Computed values

| Formula | Space group | Case | experiment | Functional | Remark | Result |
|---|---|---|---|---|---|---|
| LaCo₂BO₆ | No. 155 | - | - | PBE | doubtful | unit cell dimension c 14.41 Å |
| InAlO₃ | No. 155 | -1% (10-10) biaxial strain | - | PBEsol | - | unit cell dimension c 13.46 Å; calculated density 6.047 g cm⁻³; average distance from each atom to its closest neighbor 1.958 Å; minimum first-shell distance around In 2.059 Å; maximum first-shell bond length around indium 2.295 Å; strain perpendicular to the (10-10) plane 0.856 % |
| Au₂O₃ | No. 43 | - | a = 10.52, b = 12.827, c = 3.838 Å (diffraction, on the paper's own axes), density = 10.61 g/cm³ | PBE | - | unit cell dimension c 4.057 Å; calculated density 10.54 g cm⁻³ |
| Zn₂SSe | No. 115 | +1.5% (100) biaxial strain | - | PBEsol | - | unit cell dimension c 5.580 Å; calculated density 4.741 g cm⁻³; average distance from each atom to its closest neighbor 2.372 Å; minimum first-shell distance around Zn 2.347 Å; maximum first-shell bond length around zinc 2.445 Å; strain perpendicular to the (100) plane -1.094 % |